According to DFT-r2SCAN, La2EuO2 in I4/mmm has a shear modulus of 21 GPa and a Young's modulus of 52 GPa.
At the DFT-HSE06 level, TiPd2CuIn2 in P-3m1 shows an energy of formation of -0.50 eV per atom.
At the DFT-r2SCAN level, the (001) surface of Ga2TiO5 in Cmcm shows a surface energy of 1.09 J/m².
According to DFT-r2SCAN, the (10-14) facet of UTaC2 in R-3m has a surface energy of 1.73 J/m².
At the HSEsol level, CdAs2 in I4_122 shows an energy of formation of -0.13 eV per atom. Experiment gives CdAs2 (I4122) a formation enthalpy of -17.5 kJ/mol (tetragonal, 298 K).
At the r2SCAN+U level, beta′-MoO3 shows a volume of 13.4 Å³ per atom. Experimentally, MoO3 (P21/c) has a volume of 13.34 Å³/atom (diffraction).
According to DFT-r2SCAN, CsTa8Si2Te8 in C222 has a net moment of 0.00 μB per atom.
At the r2SCAN+rVV10 level, the (001) facet of Cs2NaTaSe4 in Fddd shows a surface energy of 0.17 J/m².
At the py-sc-fermi, on r2SCAN's energies with HSE06's band edges level, Ca3CdO4 in C2/m (put: acceptor, on: cation, density: 19, kelvin: 700, level: hse06-edges) shows a log10 of the free holes per cm³ at 700 K of 15.6 and a Fermi level at 700 K, above the valence-band top of 0.75 eV.
According to r2SCAN+rVV10, guanajuatite (Bi2Se3) (metal: Li) has a reduction limit against Li of 1.85 V and a capacity for Li of the first step of reduction of 61 mAh/g.
At the DFT-r2SCAN level, Mn2RuCu in P4/mmm shows a net moment of 0.00 μB per atom.
According to band alignment (HSE06, as a correction to r2SCAN), the (010) facet of double perovskite La2MgZrO6 (against: GaAs) has a barrier for electrons from GaAs by HSE06 of 2.93 eV, a barrier for holes from GaAs by HSE06 of 1.70 eV and a limiting barrier from GaAs by HSE06 at the most stable face of 1.70 eV.
According to DFT-PBEsol, Na2GeO3 in P3_1 has a calculated band gap of 2.79 eV.
At the DFT-r2SCAN level, tetragonal scheelite BiVO4 shows a calculated least direct gap of 2.49 eV.
According to DFT-r2SCAN, K3Sr5Ge4Ta4O24 in R-3m has an energy of formation of -2.72 eV per atom.
According to DFT-r2SCAN, ErIr3B in Pm-3m has a bulk modulus of 244 GPa.